First-principles data

ReMoO6 [P42_12], (100) biaxial strain, ε = -3% | PBEsol | atomic volume 12.7 Å³/atom
ScIn2YN4 [P3m1], (11-20) biaxial strain, ε = +1.5% | PBEsol | atomic volume 15.7 Å³/atom
wurtzite gallium nitride | SCAN | atomic volume 11.7 Å³/atom; vs observed: volume 11.52 Å³/atom (diffraction)
Cs2CuYBr6 [Fm-3m] | PBE | atomic volume 33.1 Å³/atom